{"formula": "FeSb2", "sg": "I4/mcm, tetragonal", "xc": "DFT-r2SCAN", "largest atomic magnetic moment [Bohr magnetons]": 2.84, "magnetization [T]": 0.50, "magnitude of the spin polarisation of the Fermi-level density of states [%]": 26, "energy change from FM to the most stable non-FM ordering [meV per magnetic atom]": 64}
{"formula": "La2FeScO6", "sg": "R-3, rhombohedral", "xc": "r²SCAN+U", "largest atomic magnetic moment [Bohr magnetons]": 4.01, "magnetization [T]": 0.00, "energy change from FM to the most stable non-FM ordering [meV per magnetic atom]": -7}
{"formula": "YFe2Ge3", "sg": "Cmmm, orthorhombic", "xc": "DFT-r2SCAN", "remark": "the magnetic order is undecided", "largest atomic magnetic moment [Bohr magnetons]": 2.30, "magnetization [T]": 0.00, "magnitude of the spin polarisation of the Fermi-level density of states [%]": 0.0, "energy change from FM to the most stable non-FM ordering [meV per magnetic atom]": -3}
{"formula": "BaLaCuNiO5", "sg": "P4/mmm, tetragonal", "xc": "DFT-r2SCAN", "largest atomic magnetic moment [Bohr magnetons]": 0.88, "magnetization [T]": 0.06, "magnitude of the spin polarisation of the Fermi-level density of states [%]": 33, "energy change from FM to the most stable non-FM ordering [meV per magnetic atom]": 64}
{"formula": "Fe3O2Br5", "sg": "C2", "xc": "r²SCAN+U+rVV10", "largest atomic magnetic moment [Bohr magnetons]": 3.50, "magnetization [T]": 0.00, "energy change from FM to the most stable non-FM ordering [meV per magnetic atom]": -275}
{"formula": "KNiO2", "sg": "P3_121, trigonal", "xc": "r²SCAN+U", "largest atomic magnetic moment [Bohr magnetons]": 1.75, "magnetization [T]": 0.00, "energy change from FM to the most stable non-FM ordering [meV per magnetic atom]": -354}
{"formula": "UTa4N5", "sg": "P63/mmc", "xc": "DFT-r2SCAN", "remark": "the magnetic order is undecided", "largest atomic magnetic moment [Bohr magnetons]": 1.28, "magnetization [T]": 0.20, "magnitude of the spin polarisation of the Fermi-level density of states [%]": 46, "energy change from FM to the most stable non-FM ordering [meV per magnetic atom]": 0.0}
{"formula": "EuPdSn", "sg": "Pnma, orthorhombic", "xc": "DFT-r2SCAN", "largest atomic magnetic moment [Bohr magnetons]": 6.78, "magnetization [T]": 0.00, "magnitude of the spin polarisation of the Fermi-level density of states [%]": 0.0, "energy change from FM to the most stable non-FM ordering [meV per magnetic atom]": -6}
{"formula": "BaGdFe2O5", "sg": "Pmma", "xc": "r²SCAN+U", "largest atomic magnetic moment [Bohr magnetons]": 6.89, "magnetization [T]": 0.00, "energy change from FM to the most stable non-FM ordering [meV per magnetic atom]": -115}
{"formula": "K3CrMn2P3", "sg": "Cmme, orthorhombic", "xc": "DFT-r2SCAN", "largest atomic magnetic moment [Bohr magnetons]": 3.86, "magnetization [T]": 0.00, "magnitude of the spin polarisation of the Fermi-level density of states [%]": 0.0, "energy change from FM to the most stable non-FM ordering [meV per magnetic atom]": -339.7}
{"formula": "CrNiP", "sg": "Pnma, orthorhombic", "measured": "net moment = 0.272 μB/atom (with 9.7% by weight of a second CrNiP phase, at 4.2 K, from an Arrott plot of magnetisation, on a polycrystal)", "xc": "DFT-PBE", "largest atomic magnetic moment [Bohr magnetons]": 1.88, "magnetization [T]": 0.00, "magnitude of the spin polarisation of the Fermi-level density of states [%]": 0.0, "energy change from FM to the most stable non-FM ordering [meV per magnetic atom]": -12}
{"formula": "YFe(BO3)2", "sg": "P-31c", "xc": "r²SCAN+U", "largest atomic magnetic moment [Bohr magnetons]": 4.09, "magnetization [T]": 0.00, "energy change from FM to the most stable non-FM ordering [meV per magnetic atom]": -4}
{"formula": "CrCl", "sg": "Fm-3m, cubic", "xc": "r²SCAN+U", "largest atomic magnetic moment [Bohr magnetons]": 4.22, "magnetization [T]": 0.00, "magnitude of the spin polarisation of the Fermi-level density of states [%]": 0.0, "energy change from FM to the most stable non-FM ordering [meV per magnetic atom]": -59}
{"formula": "LiMn4GaAs4", "sg": "I-42m, tetragonal", "xc": "DFT-r2SCAN", "largest atomic magnetic moment [Bohr magnetons]": 3.95, "magnetization [T]": 0.00, "energy change from FM to the most stable non-FM ordering [meV per magnetic atom]": -442}
{"formula": "ZrFe4Al", "sg": "F-43m, cubic", "xc": "DFT-r2SCAN", "largest atomic magnetic moment [Bohr magnetons]": 2.30, "magnetization [T]": 1.07, "magnitude of the spin polarisation of the Fermi-level density of states [%]": 23, "energy change from FM to the most stable non-FM ordering [meV per magnetic atom]": 72.4}
{"formula": "Cr2Pu2S5", "sg": "P2_1/m, monoclinic", "xc": "DFT-r2SCAN", "largest atomic magnetic moment [Bohr magnetons]": 4.87, "magnetization [T]": 1.07, "magnitude of the spin polarisation of the Fermi-level density of states [%]": 100, "energy change from FM to the most stable non-FM ordering [meV per magnetic atom]": 5}
{"formula": "calcite-type VBO3", "measured": "net moment = 0.362 μB/atom (from static magnetisation)", "xc": "DFT-HSE06", "largest atomic magnetic moment [Bohr magnetons]": 1.60, "magnetization [T]": 0.52, "energy change from FM to the most stable non-FM ordering [meV per magnetic atom]": 3}
{"formula": "Ba3Co3O8", "sg": "P2_1/m, monoclinic", "xc": "r²SCAN+U", "largest atomic magnetic moment [Bohr magnetons]": 2.88, "magnetization [T]": 0.00, "energy change from FM to the most stable non-FM ordering [meV per magnetic atom]": -175}
{"formula": "UMn2P2", "sg": "I4/mmm", "xc": "DFT-PBE", "largest atomic magnetic moment [Bohr magnetons]": 1.16, "magnetization [T]": 0.00, "magnitude of the spin polarisation of the Fermi-level density of states [%]": 0.0}
{"formula": "MnSe", "sg": "R32, rhombohedral", "xc": "DFT-PBE", "largest atomic magnetic moment [Bohr magnetons]": 4.14, "magnetization [T]": 0.00, "energy change from FM to the most stable non-FM ordering [meV per magnetic atom]": -123.9}
{"formula": "double perovskite Tl2NiMnO6", "xc": "DFT-PBE", "largest atomic magnetic moment [Bohr magnetons]": 2.45, "magnetization [T]": 0.00, "energy change from FM to the most stable non-FM ordering [meV per magnetic atom]": -10}
{"formula": "Mn4Pd9O26", "sg": "C2/m, monoclinic", "xc": "r²SCAN+U", "largest atomic magnetic moment [Bohr magnetons]": 2.58, "magnetization [T]": 0.00, "energy change from FM to the most stable non-FM ordering [meV per magnetic atom]": -8}
{"formula": "Hf2MnFe4Ir", "sg": "Fd-3m", "xc": "DFT-r2SCAN", "largest atomic magnetic moment [Bohr magnetons]": 3.53, "magnetization [T]": 1.19, "magnitude of the spin polarisation of the Fermi-level density of states [%]": 52, "energy change from FM to the most stable non-FM ordering [meV per magnetic atom]": 83}
{"formula": "CsV(CO3)2", "sg": "R-3, rhombohedral", "xc": "DFT-r2SCAN", "largest atomic magnetic moment [Bohr magnetons]": 1.52, "magnetization [T]": 0.00}
{"formula": "CdNiCo3O8", "sg": "R-3m", "xc": "r²SCAN+U", "remark": "the magnetic order is undecided", "largest atomic magnetic moment [Bohr magnetons]": 1.61, "magnetization [T]": 0.08, "energy change from FM to the most stable non-FM ordering [meV per magnetic atom]": -39}
{"formula": "EuNiSn2", "sg": "Cmcm, orthorhombic", "xc": "DFT-r2SCAN", "largest atomic magnetic moment [Bohr magnetons]": 6.83, "magnetization [T]": 0.00, "magnitude of the spin polarisation of the Fermi-level density of states [%]": 0.0, "energy change from FM to the most stable non-FM ordering [meV per magnetic atom]": -4}
{"formula": "Li3CuFe2O6", "sg": "C2/m", "xc": "r²SCAN+U", "largest atomic magnetic moment [Bohr magnetons]": 3.98, "magnetization [T]": 0.00, "energy change from FM to the most stable non-FM ordering [meV per magnetic atom]": -6}
{"formula": "Co2F5", "sg": "Cm, monoclinic", "xc": "r²SCAN+U", "remark": "the magnetic order is undecided", "largest atomic magnetic moment [Bohr magnetons]": 3.04, "magnetization [T]": 0.13, "energy change from FM to the most stable non-FM ordering [meV per magnetic atom]": -23}
{"formula": "LiMn2S4", "sg": "Fd-3m, cubic", "xc": "DFT-r2SCAN", "remark": "the magnetic order is undecided", "largest atomic magnetic moment [Bohr magnetons]": 3.30, "magnetization [T]": 0.00, "magnitude of the spin polarisation of the Fermi-level density of states [%]": 0.0, "energy change from FM to the most stable non-FM ordering [meV per magnetic atom]": -1}
{"formula": "BaIr2B2C", "sg": "I4/mmm", "xc": "DFT-r2SCAN", "largest atomic magnetic moment [Bohr magnetons]": 0.07, "magnetization [T]": 0.04, "magnitude of the spin polarisation of the Fermi-level density of states [%]": 12}
{"formula": "AgVI3", "sg": "R-3, rhombohedral", "xc": "r²SCAN+rVV10", "largest atomic magnetic moment [Bohr magnetons]": 2.67, "magnetization [T]": 0.22, "energy change from FM to the most stable non-FM ordering [meV per magnetic atom]": 1}
{"formula": "RaAc2AgO5", "sg": "P4/mbm, tetragonal", "xc": "DFT-r2SCAN", "largest atomic magnetic moment [Bohr magnetons]": 0.40, "magnetization [T]": 0.07}